Calculated properties

We ran optB88-vdW on a substitutional Pb impurity at the Pd site (PbPd) in tetragonal intermetallic TiPd2 [I4/mmm, no. 139] (1 of 18 replaced) (remark: doubtful: it includes the strain energy of another functional's geometry) and found that its ΔE_sub is 0.97 eV.

We ran DFT-r2SCAN on tetragonal intermetallic LaY2Sc2 [P4/mbm, no. 127] and found that its formation energy from the elements is 0.08 eV/atom.

When the (100) surface plane of monoclinic intermetallic Ag2GaAl6 [C2/m, no. 12] (8.5 Å thick film) is calculated with DFT-HSE06, the E_vac − E_F is 4.07 eV.

When the (010) surface of Rb2HOBr [P21/m] (4.4 Å film) is calculated with DFT-HSE06, the calculated bandgap is 4.49 eV.

When a substitutional Sr impurity at the Ba site (SrBa) (next to 2 Pt and 1 S) in rhombohedral Ba8Pt3S (barium platinum sulfide) [R-3m, no. 166] (12.5% Sr-doped) is calculated with DFT-PBEsol, the electronic DOS in a window of about ±0.4 eV centered on the Fermi energy is 0.706 states/eV per atom.

When Ge2SeO3 [P21] is calculated with MACE-MPA-0 (machine-learned potential), the Hill shear modulus is 18.75 GPa, the isotropic Young's modulus in the Voigt–Reuss–Hill (VRH) scheme is 44.27 GPa, the max. Γ phonon freq. (computed cell) is 800.2 1/cm, the mixing energy relative to GeO2 and GeSe2 in the P41212 structure is 65.25 meV atom⁻¹, the ν (Hill average) is 0.181 and the polycrystalline longitudinal elastic wave velocity v_l is 3.459 km s⁻¹.

When a neutral vacancy on the Ag sublattice (VAg) in a sheet of AgBSe2 (32-atom supercell, elemental reference states) is calculated with DFT-r2SCAN (remark: doubtful: it includes the strain energy of another functional's geometry), the defect formation enthalpy ΔH_f is 0.83 eV.

We ran DFT-PBEsol on a (0001) film of BaMo3Te3 (about 11 Å thick, with Ca for the outermost Ba) and found that its avg. NN distance r_NN is 2.777 angstrom, its thickness d from the bottommost to the topmost atom is 9.329 angstrom and its nearest-neighbor distance between a substituted site and the rest of the film is 3.240 angstrom.

When a neutral vacancy on the Cu sublattice (VCu) in triclinic intermetallic LaCu2Zn10 [P-1, no. 2] (26-atom supercell, elemental reference states) is calculated with MACE-MPA-0 (machine-learned potential), the defect formation enthalpy ΔH_f is 0.82 eV.

We ran PET-MAD-S 1.6 (machine-learned potential) on a neutral Tl vacancy in Tl2WCl4Br2 [C2/m] (36-atom cell, from the pure elements) and found that its defect formation enthalpy ΔH_f is 0.83 eV.

We ran DFT-r2SCAN on a substitutional Sb impurity at the Se site (SbSe) in tetragonal SrCuSeF [P4/nmm, no. 129] (1 of 8 replaced) and found that its calculated largest spacing between adjacent energy levels near the Fermi level is 1.450 eV and its calculated E_gap (HOMO-LUMO) is 0.000 eV. In the lab, SrCuSeF (P4/nmm) shows an optical gap of 2.8 eV (at an unstated temperature, by optical transmission, on a film).

We ran DFT-HSE06 on a substitutional W impurity at the Mg site (WMg) in tetragonal MgGeP2 (magnesium germanium phosphide) [I-42d, no. 122] (12.5% W-doped) and found that its calculated E_gap (HOMO-LUMO) is 0.799 eV.